First-principles data

At the DFT-PBEsol level, tetragonal FeCo₂Ga₄ (I4/mmm) shows a maximum site-projected spin moment of 0.000 Bohr magnetons and a spin polarization around the Fermi energy of -7.29 %.
At the HSE06@PBE level, orthorhombic InAl₂P₃ (Imm2) shows a computed E_gap of 2.22 eV.
At the MS0 level, tetragonal SrHfSe₃ (I4/mcm) shows an orientationally averaged effective hole mass (harmonic average) of 0.254 m0.
At the DFT-PBEsol level, TaNbPd6 (P21/m) (at 4 GPa) shows an electronic DOS in a window of about ±0.4 eV centered on the Fermi energy of 0.545 states/eV per atom.
At the DFT (r2SCAN) level, orthorhombic CrCo (Pnma) (under 5 GPa) shows a mean atomic volume of 10.4 Å³ per atom.
According to hybrid DFT (HSE06), tetragonal Rb₂Li₂SeTe (P4mm) has a computed E_gap of 3.07 eV.
At the DFT-PBEsol level, high quartz (SiO₂) shows a mean atomic volume of 13.9 Å³ per atom. In experiments on SiO2 (P6222), the volume is 13.23 Å³/atom (diffraction).
According to WC, ZrHfMoN3 (I4mm) (remark: doubtful: it includes the strain energy of another functional's geometry) has a formation enthalpy of -1.39 eV/atom.
According to HSE06+BSE, rhombohedral Lu₆WO₁₂ (R3̄) (remark: doubtful) has an E_b (lowest direct exciton) of 0.980 eV, an E_opt (first bright exciton) of 3.910 eV and a real part of the complex refractive index at 589 nm with excitonic effects of 2.095.
According to PET-OMat-S (machine-learned potential), Zr4NiPdGe2Si2 (Cm) has a bulk modulus B of 144 GPa.
According to mTASK, tetragonal CsNaCd₂P₂ (P4mm) has an orientationally averaged effective hole mass (harmonic average) of 0.600 m0.
According to BEEF-vdW, HfMoS2Te2 (P-6m2) has a modulus of rigidity (Hill average) of 14.94 GPa, a VRH Young's modulus of 36.97 GPa, a second-order elastic constant C11 of 117.6 GPa, a second-order elastic constant C12 of 39.11 GPa, a second-order elastic constant C13 of 1.63 GPa and a second-order elastic constant C33 of 11.27 GPa.
At the DFT-PBEsol level, cubic Zr₄Pt₇Ge₆ (Im3̄m) (under 2.5 GPa) shows a mean atomic volume of 16.4 Å³ per atom.
At the DFT-PBEsol level, UCdO4 (R-3m) shows a mean atomic volume of 12.4 Å³ per atom. In experiments on UCdO4 (Cmmm), the volume is 14.09 Å³/atom (diffraction).
At the DFT-PBEsol level, rhombohedral Rb₃KIn₄P₄H₄ (R3m) (remark: doubtful: two programs disagree under PBEsol) shows an orientationally averaged effective hole mass (harmonic average) of 0.501 m0.
According to DFT (r2SCAN), orthorhombic Nb₂CoTa₅ (Imm2) has an electronic DOS in a window of about ±0.2 eV centered on the Fermi energy of 0.927 states/eV per atom.